Calculated properties

When Se-site As (As(Se)) (next to 3 In) in InGaSeTe (P3m1, #156) (1-in-8 replacement) is calculated with MACE-MPA-0+D3(BJ) (machine-learned potential), the energy of substitution is 1.30 eV.
We ran PBE+D3(BJ) on In3Ga5Te2Se2S4 (P3m1, #156) and found that its ΔEf is -0.47 eV per atom.
When the neutral O interstitial (O(i)) in Pb3STe2 (I4/mmm, #139) (30-atom simulation cell) is calculated with DFT (PBEsol), the maximum host-atom displacement is 0.541 Å.
When a sheet of MoSSe (P63mc) (3 layers) is calculated with HSE06@PBE (remark: doubtful), the VBM depth below vacuum is 3.99 eV.
We ran EAM (force field) on Au2AgPd (P-6m2, #187) and found that its volume per atom is 16.4 A^3/atom.
We ran DFT (PBE) on the TaReS2Te2(110) surface (Imm2, #44) (15.3 Å thick) and found that its E_vac − EF is 4.66 eV.
We ran DFT (PBE) on Ga-site Hg (Hg(Ga)) in Li2IrGa (F-43m, #216) (1-in-8 replacement) and found that its electronic DOS in a window of about ±0.4 eV centered on the Fermi energy is 0.290 states/eV per atom.
We ran DFT (PBE) on In3Ga3P2As4 (C222, #21) and found that its volume per atom is 25.6 A^3/atom.
When the (11-20) surface of BaSnF6 (R-3) (11.4 Å film) is calculated with HSEsol, the VBM depth below vacuum is 10.99 eV.
When Ag3Au5Zn8 (Pm-3m, #221) is calculated with DFT (PBEsol) (remark: doubtful: it includes the strain energy of another functional's geometry), the mixing energy relative to AgZn and AuZn in the Pm-3m structure is -15.01 meV/atom.
When fcc Au is calculated with DFT (r2SCAN), the volume per atom is 17.5 A^3/atom. In experiments on Au (Fm-3m), the volume is 16.96 Å³/atom (diffraction).
We ran PET-MAD-S 1.6 (machine-learned potential) on neutral antisite I on the Mo sublattice (I(Mo)) in MoAsI (P63mc, #186) (24-atom host supercell, chemical potentials taken from the elemental phases) (remark: doubtful: it includes the strain energy of another functional's geometry) and found that its formation energy is 3.17 eV.